Calculated properties

[HSE06 hybrid DFT] TiZrSb (space group I4mm, tetragonal): volume = 20.2 Å³/atom
[HISS] RuRhCdSn (space group F-43m, cubic): lowest optical phonon at the zone centre (negative if imaginary) = 177.9 cm⁻¹
[DFT (PBEsol)] TiV2RuN4 (space group P-3m1, trigonal): bulk modulus = 336 GPa
[DFT (PBEsol)] BiInSe2 (space group R-3m, rhombohedral): bulk modulus = 43 GPa
[MS2] Ga2AlAsS3 (space group Cm, monoclinic): electron effective mass = 0.19 m_e
[SevenNet-0 (machine-learned potential)] CaGeIn4Se8 (space group R3m, rhombohedral): formation energy = -0.63 eV/atom
[rVV10] Ga2IBr (space group C2/m): shear modulus (Hill average) = 7.43 GPa, Young's modulus (Hill average) = 19.39 GPa, Poisson's ratio (Hill average) = 0.304
[LAK] Hf4InAl (space group P-6m2): density of states within about 0.2 eV of the Fermi level = 0.877 states/eV per atom
[RPA@r2SCAN] Ta3VC4 (space group Pm-3m, cubic): formation energy = -0.65 eV/atom
[r2SCAN+rVV10] ZrV2N3 (space group P4/mmm, tetragonal): formation energy = -1.45 eV/atom
[BEEF-vdW] IrPdGeSi (space group Pmn21, orthorhombic): formation energy = -0.46 eV/atom
[HISS] rhodium (space group I4/mmm, tetragonal): computed band gap = 0.00 eV [measured: Rh (Fm-3m): band gap 0 eV (a metal, no gap)]
[DFT-LDA] MgZn3S2Te2 (space group R3m, rhombohedral): computed band gap = 0.26 eV
[MACE-MPA-0 (machine-learned potential)] AgRhTe2 (space group R-3m, rhombohedral): volume = 27.7 Å³/atom
[GFN1-xTB (tight binding)] WSe3 (space group Im-3), -1% biaxial strain in the (001) plane: energy relative to the unstrained cell = 3.069 meV/atom, mean in-plane stress, positive in tension = -2.419 GPa
[PET-OMat-S+D3(BJ) (machine-learned potential)] BiSb3S2Te4 (space group R3m, rhombohedral): volume = 29.5 Å³/atom
[HSE06 hybrid DFT] SrRu2O6 (space group P-31m, trigonal), -1.5% isotropic strain within the (0001) plane: volume = 13.5 Å³/atom
[DFT (PBEsol)] HfTi2Re (space group Immm): volume = 17.0 Å³/atom
[DFT (PBEsol)] CdTl2Cl2 (space group I4/mmm, tetragonal): electron effective mass = 0.28 m_e
[DFT-LDA] Ti2RhPtIn2 (space group P-6m2, hexagonal): formation energy = -0.57 eV/atom
[r2SCAN meta-GGA] Mg5ZnO6 (space group R32): lattice constant a = 6.019 Å, lattice constant c = 12.63 Å, density = 3.557 g/cm³, mean distance to the nearest neighbour = 2.004 Å, shortest distance from Mg to its first shell of neighbours = 2.002 Å, longest distance from Mg to its first shell of neighbours = 2.105 Å
[WC] Ti2TaNbC4 (space group Pmm2, orthorhombic): density of states within about 0.2 eV of the Fermi level = 0.300 states/eV per atom
[OFR2] TaAlPt3 (space group Cmcm): formation energy = -0.78 eV/atom
[DFT (PBEsol)] HfMo2TiN2 (space group Pm, monoclinic): lowest optical phonon at the zone centre (negative if imaginary) = 140.4 cm⁻¹, electron-phonon coupling constant λ = 0.471, electrons' mean free path at 300 K = 4.928 nm
[HSE06 hybrid DFT] W2Co3Al (space group Cmmm): computed band gap = 0.00 eV
[r2SCAN meta-GGA] Al3NPAs (space group Imm2, orthorhombic), [010] axis strained uniaxially by -0.5%: volume = 17.0 Å³/atom
[r2SCAN+rVV10] SnCdTe2 (space group P3m1), +1.5% biaxial strain in the (0001) plane: volume = 37.3 Å³/atom
[DFT-LDA] Y3ZnCd2In6 (space group C2/m, monoclinic) (remark: doubtful: it includes the strain energy of another functional's geometry): formation energy = -0.47 eV/atom
[DFT (PBEsol)] Na2Hf2O5 (space group C2/m) (remark: doubtful): hole mass (harmonic mean over directions) = 3.531 m_e
[DFT (PBEsol)] Sn3GeSe8 (space group C2, monoclinic): volume = 29.6 Å³/atom
[r2SCAN meta-GGA] Na2MnSnS4 (space group I-4), +2% biaxial strain in the (001) plane: magnetic moment = 0.00 μB/atom
[r2SCAN meta-GGA] Ge3Sn3Se2Te4 (space group C2/m, monoclinic): lowest optical phonon at the zone centre (negative if imaginary) = -49.90 cm⁻¹